Computed values

compound & space group & system & lab value & method & remark & result \\
\hline
Cs2CaCl4 & I4/mmm & - & - & LDA & - & E_f -2.56 eV/atom \\
monoclinic ordered Hf0.5Ti0.5O2 & C2/m, monoclinic & - & - & PBE & without LO-TO splitting & ω_max(Γ) 760 1/cm \\
orthorhombic ordered GaP0.375As0.625 & Amm2, orthorhombic & - & - & LDA & - & calculated E_g (direct) 0.865 eV \\
tetragonal zinc silicon diarsenide (ZnSiAs2) & I-42d, tetragonal & cell parameters taken from CdSiAs2 & unstrained ZnSiAs2 (I-42d): band gap 1.7 eV & r2SCAN & - & calculated VBM–CBM gap 0.70 eV \\
orthorhombic CdSn2MgS4 & Cmmm, orthorhombic & under 8 GPa & - & LAK & - & calculated VBM–CBM gap 0.00 eV \\
orthorhombic AlCuF4 & Cmmm, orthorhombic & - & - & PBEsol & - & ρ 3.807 g/cm³; ⟨d_NN⟩ 1.871 Å; lattice constant b 7.553 Å; cell length c 2.838 Å; average distance from the Al site to its 6 nearest neighbors 1.837 Å \\
orthorhombic barium titanium oxide (BaTiO3) & Amm2, orthorhombic & - & BaTiO3 (tetragonal, P4mm): smallest direct gap 3.05 eV (single crystal, 298 K, from k^2 extrapolation, optical absorption edge) & GW (G₀W₀@PBE) & - & calculated E_g (direct) 4.512 eV \\
hexagonal Ga2Mo & P63/mmc, hexagonal & - & - & PET-MAD-S 1.6 (machine-learned potential) & - & E_f 0.27 eV/atom \\
tetragonal Al2CoIr & I4/mmm, tetragonal & - & - & PBE & - & V/N 12.8 Å³ per atom \\
MnCoAl2 & P4/mmm & -2.4% biaxial strain in the (110) plane & - & MACE-MPA-0 (machine-learned potential) & - & V/N 12.0 Å³ per atom \\
Ni2PAs & P-6m2 & +2% biaxial strain in the (0001) plane & - & PBEsol & without LO-TO splitting & ω_max(Γ) 331 1/cm \\
TiW & Cmmm & -1% biaxial strain in the (001) plane & - & EAM (force field) & - & strain energy E_s 4.079 meV atom⁻¹; half-trace of the in-plane stress tensor (compression negative) -3.959 GPa \\
BiSb3Se6 & R3m & -1.5% biaxial strain in the (0001) plane & - & LDA & - & V/N 25.6 Å³ per atom \\
trigonal Ga4In4S3Se5 & P3m1, trigonal & shear strain of +6.75% between the [1-100] and [0001] directions & - & RPBE+D3 & doubtful: the cell's symmetry or starting geometry may have kept it from a lower structure & m_e* 0.14 m_0 \\
fcc titanium & - & - & Ti (P63/mmc): shear modulus 43.8 GPa (293 K), Young's modulus 120 GPa (typical value) & EAM (force field) & - & Hill shear modulus 34.01 GPa; Young's modulus E in the Hill approximation 91.51 GPa; c11 119.9 GPa; c12 87.79 GPa; c44 55.97 GPa \\
monoclinic Ni5Pd2PtSi8 & Pm, monoclinic & -1.5% (100) biaxial strain & - & r2SCAN+rVV10 & - & DOS near E_F (about ±0.4 eV) 0.252 states/eV per atom \\
rhombohedral Al3In2P2As3 & R3m, rhombohedral & under 8 GPa & - & GFN1-xTB (tight binding) & - & lowest optical phonon frequency at Γ (imaginary shown as negative) -39.05 1/cm \\
CoNi3Si2 & P21/m & - & - & PBEsol & - & calculated VBM–CBM gap 0.00 eV \\
trigonal Co2RuSi6 & P-3m1, trigonal & - & - & PBEsol & - & V/N 13.2 Å³ per atom \\
monoclinic Al2GaInO6 & Cm, monoclinic & -1% (010) biaxial strain & - & PBEsol & without LO-TO splitting & ω_max(Γ) 800 1/cm \\
trigonal ordered Ga0.25Al0.75N & P3m1, trigonal & - & Ga0.25Al0.75N (alloy, wurtzite, P63mc): band gap 5.25 eV (film, 300 K, deep-UV photoluminescence) & r2SCAN & - & calculated E_g (direct) 3.711 eV \\
rutile germanium oxide & P42/mnm, tetragonal & - & a = 4.396 Å (298 K, X-ray powder diffraction), density 6.239 g/cm³ (α, tetragonal, 293 K) & PBEsol & - & unit-cell parameter a 4.435 Å; cell length c 2.893 Å; ρ 6.106 g/cm³; ⟨d_NN⟩ 1.890 Å; minimum distance from O to its nearest neighbors 1.890 Å; longest O bond length in the first coordination shell 1.920 Å \\
orthorhombic tridymite (silicon(IV) oxide) & C2221, orthorhombic & - & SiO2 (P42/mnm): optical gap 8.75 eV (single crystal, 290 K, optical absorption threshold) & r2SCAN+D3(BJ) & - & calculated E_g (direct) 6.401 eV \\
VSnS4 & P-3m1 & - & - & PBE & - & net magnetization 0.17 μ_B/atom \\
monoclinic ordered ZnS0.75Te0.25 & Cm, monoclinic & - & - & GLLB-SC & - & m_e* 0.19 m_0 \\
tetragonal Al2Ni & I4/mmm, tetragonal & shear strain of +4.5% between the [001] and [100] directions & - & PW91 & without LO-TO splitting & ω_max(Γ) 451 1/cm \\
hexagonal tungsten monophosphide (WP) & P-6m2, hexagonal & under 2.5 GPa & WP (Pnma) at ambient pressure: density 12.365 g/cm³ (X-ray) & PBEsol & - & unit-cell parameter a 3.201 Å; cell length c 3.190 Å; ρ 12.60 g/cm³; ⟨d_NN⟩ 2.441 Å; average distance from the W site to its 6 nearest neighbors 2.441 Å \\
InGaSSe & - & sheet, -1% biaxial strain in its plane & - & MS2 & - & harmonic average of the effective mass of holes over crystal directions 0.297 m_0 \\
monoclinic ordered Al0.5Ga0.5As & Pm, monoclinic & - & - & LDA & - & E_f -0.40 eV/atom \\
tetragonal NiCoFe2 & P4mm, tetragonal & uniaxial strain ε = +4.5% along [110] & - & PET-OMat-S (machine-learned potential) & - & V/N 11.7 Å³ per atom \\
Co2NiCu & R3m & - & - & PET-OMat-S (machine-learned potential) & - & V/N 11.0 Å³ per atom \\
ZrTiO4 & Cmmm & +0.75% uniaxial strain along [001] & - & rigid-ion Morse (force field) & - & lowest optical phonon frequency at Γ (imaginary shown as negative) 179.9 1/cm \\